| Formula | Space group | Case | Theory | Remark | Result | expt. |
|---|---|---|---|---|---|---|
| Ge₃C | P4̄m2, No. 115 | - | LDA | doubtful | DOS within ~0.2 eV of EF 0.069 states/eV per atom | - |
| Fe₄As | P4̄3m, No. 215 | - | PET-OMat-S (machine-learned potential) | - | volume 16 Å3/atom | - |
| Mg5ZnO6 | P2/m | - | MS2 | - | me* 0.32 mₑ | - |
| LiNiSeTe | R3m, No. 160 | at 12 GPa | GGA-PBEsol | - | DOS within ~0.2 eV of EF 0.459 states/eV per atom; mean magnitude of the group velocity on the Fermi surface 4.805 10⁵ m/s | - |
| ordered Cd₀.₂₅Zn₀.₇₅Se | Pm, No. 6 | - | GGA-PBEsol | - | average Se-site bond length (4 nearest neighbors) 2.494 Å | - |
| ordered In₁.₅Al₀.₅O₃ | R3, No. 146 | - | HSE06@PBE | - | calculated band gap 3.3 eV | - |
| α-Sn | Fd3̄m, No. 227 | - | LDA | - | DOS within ~0.2 eV of EF 0.061 states/eV per atom | - |
| RhCoCuNi | Cm, No. 8 | - | AM05 | doubtful: it includes the strain energy of another functional's geometry | formation energy 0.1 eV per atom | - |
| In₄GaAs₃Sb₂ | Cm, No. 8 | - | GGA-PBEsol | - | minimum first-shell coordination distance d_min of Sb 2.652 Å; longest Sb–X distance (X = first-shell neighbor) 2.815 Å | - |
| CuGe2 | I4/mmm | - | GGA-PBEsol | - | formation energy 0.2 eV per atom | - |
| Ta₂O₅ | Pmm2, No. 25 | -0.5% uniaxial strain along [100] | GGA-PBE | - | volume 13 Å3/atom | unstrained Ta2O5 (Pmmm): volume 12.73 Å³/atom (diffraction) |
| ordered Hf₀.₅Zr₀.₅O₂ | Pc, No. 7 | - | GGA-PBE | - | unit-cell edge length a 5.166 Å; length of lattice vector b 5.217 Å; c-axis lattice parameter 5.351 Å; mass per unit volume 7.795 g/cm3; average nearest-neighbor distance ⟨dNN⟩ 2.088 Å; β angle of the conventional unit cell 99.66 deg | - |
| Sr₃MgNb₂O₉ | P3̄m1, No. 164 | - | r²SCAN | - | volume 13 Å3/atom | - |
| PbO | - | nanosheet, +1.5% biaxial strain in its plane | LDA | - | harmonic average of the effective mass of holes over crystal directions 1.562 mₑ | - |
| IrMoO₄ | Cmmm, No. 65 | - | r2SCAN+rVV10 | not the ground state | density of states at the Fermi level 0.191 states/eV per atom; near-EF spin polarization 46.98 %; largest on-site spin moment 0.768 μ_B | - |
| ordered Cs₀.₅Rb₀.₅Au | P4/mmm, No. 123 | - | GGA-PBE | without LO-TO splitting | highest-frequency Γ mode without LO–TO splitting 80 cm⁻¹ | - |
| CdSnO3 | C2/m | - | HSEsol | - | calculated direct gap Eg,dir 2.172 eV | CdSnO3 (Pnma): band gap 3.0 eV (powder) |
| Hg₂Zn₄Se₅Te | P3m1, No. 156 | - | r²SCAN | - | volume 26 Å3/atom | - |
| MoTe₂ | - | nanosheet | r2SCAN+rVV10+SOC | without LO-TO splitting | highest-frequency Γ mode without LO–TO splitting 294 cm⁻¹ | - |
| B₂AlSb₃ | P3m1, No. 156 | - | GGA-PBE | doubtful | DOS within ~0.4 eV of EF 0.108 states/eV per atom | - |
| Ru₂Cr₄O₁₁ | C2/m, No. 12 | - | PBE+U | - | magnetic moment per atom 0.6 μB per atom | - |
| TaV2N3 | P-3m1 | - | GGA-PBEsol | - | mass per unit volume 9.781 g/cm3; average nearest-neighbor distance ⟨dNN⟩ 2.077 Å; unit-cell edge length a 2.965 Å; c-axis lattice parameter 7.244 Å; average V-site bond length (6 nearest neighbors) 2.063 Å | - |
| Sr₃HfZrO₇ | I4mm, No. 107 | on the lattice of Sr3HfTiO7 | GGA-PBEsol | - | calculated direct gap Eg,dir 3.470 eV | - |
| VS2 | P-3m1 | - | r2SCAN+rVV10 | without LO-TO splitting | highest-frequency Γ mode without LO–TO splitting 449 cm⁻¹ | highest zone-centre phonon 390 cm⁻¹ (powder, 5 K, far-infrared absorption in a CsI pellet) |
| Cd₂ZnS₂Se | Imm2, No. 44 | -2.4% uniaxial strain along [010] | GGA-PBEsol | - | longest Zn–X distance (X = first-shell neighbor) 2.454 Å; average lateral strain 0.808 % | - |
| CoNi₃O₄ | Cmmm, No. 65 | +1% uniaxial strain along [001] | r2SCAN+rVV10 | doubtful: the run may have ended in a false, metastable or unconverged electronic or spin state | DOS within ~0.2 eV of EF 0.398 states/eV per atom; near-EF spin polarization -99.68 % | - |
| ordered Cd₀.₂₅Mg₀.₇₅O | - | nanosheet | RPBE | - | harmonic average of the effective mass of holes over crystal directions 1.701 mₑ | - |
| LuHgSn | F4̄3m, No. 216 | - | SevenNet-0 (machine-learned potential) | - | lowest zone-center optical phonon frequency (negative if imaginary) 95.27 cm⁻¹ | - |
| SnGeCS | R3m, No. 160 | at 8 GPa | r²SCAN | - | DOS within ~0.2 eV of EF 0.176 states/eV per atom | - |
| HfCrN2 | P-3m1 | - | PET-OMat-S (machine-learned potential) | - | formation energy -0.9 eV per atom | - |
| Se | Pbam, No. 55 | - | PET-MAD-S 1.6 (machine-learned potential) | doubtful: it includes the strain energy of another functional's geometry | relative total energy (C2/m phase taken as zero) -8.84 meV/atom | - |
| MgZn₅O₆ | Cm, No. 8 | -2.25% biaxial strain in the (001) plane | GGA-PBE | - | longest O–X distance (X = first-shell neighbor) 2.006 Å; perpendicular strain ε⊥ along the (001) normal 2.467 % | - |